Computed values

rhombohedral CsLi2LaI6 in R3, rhombohedral was studied in PBEsol, where its atomic volume equals 38.4 Å3/atom.

Within SCAN, tetragonal NbTiPd2Cu2Al2 in P-4m2, tetragonal is found to have an atomic volume of 14.3 Å3/atom.

Within r2SCAN-L, rhombohedral Li3TaS3Te in R3m, rhombohedral is found to have an atomic volume of 28.5 Å3/atom.

rhombohedral TaV2N3 in R32, rhombohedral was studied in PET-OMAD-S (machine-learned potential), where its atomic volume equals 9.2 Å3/atom.

Within N12, tetragonal Ga2AlAs3 in I-4m2, tetragonal ((001) biaxial strain, ε = +2%) is found to have an atomic volume of 22.9 Å3/atom.

monoclinic BiO2 in C2/c, monoclinic (uniaxial strain ε = +2% along [001]) was studied in HSE06, where its atomic volume equals 15.0 Å3/atom. Experimentally, unstrained BiO2 (C2/c) has a volume of 13.98 Å³/atom (diffraction).

tetragonal CuPt4 in I4/m, tetragonal was studied in r2SCAN-L, where its atomic volume equals 15.0 Å3/atom.

Within HSE12s, A7 Sb is found to have an atomic volume of 31.1 Å3/atom. Experiment gives it a volume of 30.20 Å³/atom (diffraction).

Within r2SCAN, tetragonal ScHf2Rh3 in P4/mmm, tetragonal is found to have an atomic volume of 17.0 Å3/atom.

Within r2SCAN+rVV10, HfZrPtS6 in Cm is found to have an atomic volume of 21.4 Å3/atom.

Within PET-MAD-S 1.6+D3(BJ) (machine-learned potential), orthorhombic SrIn2O4 in Pnma, orthorhombic ((001) biaxial strain, ε = +0.8%) is found to have an atomic volume of 13.3 Å3/atom. Experimentally, unstrained SrIn2O4 (Pnma) has a volume of 13.10 Å³/atom (diffraction).

Within r2SCAN, monoclinic BaAg2TiF8 in P2/m, monoclinic (P = 8 GPa) is found to have an atomic volume of 13.5 Å3/atom.

Mg3HgO4 in Cmmm was studied in PBEsol, where its atomic volume equals 10.8 Å3/atom.

Sr2CuZn in Amm2 was studied in PET-MAD-S 1.6 (machine-learned potential), where its atomic volume equals 30.3 Å3/atom.

Within optB88-vdW, tetragonal CaLaRu2Sn2 in P4mm, tetragonal is found to have an atomic volume of 24.5 Å3/atom.

Within PBEsol, orthorhombic Pb3CdTe2S2 in Pmmm, orthorhombic is found to have an atomic volume of 28.5 Å3/atom.

Within mBEEF, tetragonal In2PN in P-4m2, tetragonal is found to have an atomic volume of 20.3 Å3/atom.

HfNbC2 in R-3m (+3% biaxial strain in the (11-20) plane) was studied in PBEsol, where its atomic volume equals 12.1 Å3/atom.

Within PET-OMAD-S (machine-learned potential), cubic ZrRuAl2 in F-43m, cubic is found to have an atomic volume of 15.8 Å3/atom.

Within r2SCAN, rhombohedral Ba2In3Ge in R-3m, rhombohedral is found to have an atomic volume of 29.5 Å3/atom.

rhombohedral Na2ScInI6 in R3, rhombohedral was studied in PBEsol, where its atomic volume equals 38.0 Å3/atom.

trigonal Ca2LaS3 in P-3m1, trigonal was studied in LDA, where its atomic volume equals 22.3 Å3/atom.

cubic Mn2CoGe in F-43m, cubic ((001) biaxial strain, ε = -3%) was studied in r2SCAN (remark: doubtful: two programs disagree under PBEsol), where its atomic volume equals 13.1 Å3/atom.

monoclinic Ag2HgGeS2Se2 in C2, monoclinic was studied in MS1, where its atomic volume equals 24.8 Å3/atom.